Computed values

Experiment gives F4Ge (I-43m) a = 5.485 Å (diffraction). When F4Ge (I-43m) is calculated with HSE06+D3 (remark: doubtful: two programs disagree under rVV10), the unit-cell edge length a is 5.476 Å.
We ran RPA@r²SCAN on CdO2Zn (P-4m2) and found that its energy relative to the composition-weighted average of ZnO and CdO in their F-43m forms is 28.17 meV per atom.
When Br4Cu2KLi (I222) is calculated with r2SCAN (remark: without LO-TO splitting), the ω_max(Γ) is 303 1/cm.
Experiment gives Ga0.5In0.5As (alloy, F-43m) a band gap of 0.72 eV (polycrystal, 300 K, direct, n = 5e16 to 2.5e18 cm-3, photoconductivity). When CuAu-type As2GaIn (+1% uniaxial strain along [001]) is calculated with LDA, the computed energy band gap is 0.00 eV.
We ran PBEsol on CaNi2O7Sn2 (I4/mmm) (remark: not the ground state) and found that its shear sound speed (polycrystalline) is 3.116 km s⁻¹ and its Debye characteristic temperature from elastic data is 459.0 K.
When Pb3S2Se (P-3m1) is calculated with HSE06, the computed energy band gap is 0.84 eV.
We ran r2SCAN on BrF2Rb (P63/mmc) (-2% biaxial strain in the (0001) plane) and found that its computed energy band gap is 3.31 eV.
We ran LDA (VWN) on Pt5S3Se5Te2 (P3m1) (at 6 GPa) and found that its DOS near EF (about ±0.4 eV) is 0.293 states/eV per atom.
We ran r2SCAN on Cd4MgSe5 (I-4) and found that its hole effective mass mh* harmonically averaged over directions is 0.315 m₀.
We ran WC on O8Se2SnTl2 (R-3m) and found that its average volume per atom is 16.1 Å3/atom.
We ran PBEsol on BiCdClO2 (P21/m) and found that its static dielectric constant ε0 is 16.3.
When Al4AsInP4 (R3m) is calculated with SCAN, the electron effective mass m* is 0.34 m₀.